Calculated properties

Crystal; Space group; System; experiment; Method; Result
rhombohedral NHF6; #160; -; -; hybrid DFT (HSE06); computed minimum direct band gap 5.21 eV
orthorhombic SnSrN2; #19; -; -; DFT (r2SCAN); cell volume per atom 16.7 A^3/atom
trigonal RhCoFe4; #156; -; -; DFT (r2SCAN); cell volume per atom 12.2 A^3/atom
cubic Co2NiTe4; #227; -; -; DFT (r2SCAN); cell volume per atom 20.9 A^3/atom
Ta6Si5; Ibam; -; -; DFT (r2SCAN); blueshift of the highest-frequency Raman-active mode under 1% linear compression 20.6 cm-1
tetragonal Ru4TiZrGe2; #123; temperature: 300; -; hybrid DFT (HSE06); lattice thermal conductivity along the c axis at 300 K (BTE, HSE06) 21.55 W/(m K)
Sc2MoN4; Fd-3m; temperature: 300; -; Boltzmann equation in r²SCAN; "directionally averaged lattice contribution to the thermal conductivity at 300 K (DFT, r2SCAN) 16.4 W/(m K); lowest principal lattice thermal conductivity at 300 K from the phonon Boltzmann equation with r2SCAN force constants 16.38 W/(m K); κL,max/κL,min at 300 K (r2SCAN, BTE) 1.00; average frequency-normalised phonon linewidth at 300 K (Boltzmann transport, r2SCAN) 1.82 %; proportion of κL due to wave-like phonon tunnelling at 300 K (Boltzmann equation, r2SCAN) 2.94 %"
tetragonal Pb2In5Te2; #129; -; -; r²SCAN+rVV10; E_form -0.19 eV per atom
orthorhombic Mn2MgLiGeAs; #51; -; -; DFT (r2SCAN); "theoretical density 4.57 g/cm³; cohesive energy (E_coh) 3.23 eV per atom; density of states at the Fermi level 0.058 per eV per atom"
hexagonal gallium mononitride; #184; -; GaN (P63mc): volume 11.52 Å³/atom (diffraction); DFT (r2SCAN); cell volume per atom 14.1 A^3/atom
monoclinic V2HfSrO8; #15; -; -; r²SCAN+U; "theoretical density 4.53 g/cm³; decomposition energy ΔEd (compound minus competing phases) -2 meV/atom"
AgBiP2Se6; P312; -; -; DFT (r2SCAN); E_form -0.24 eV per atom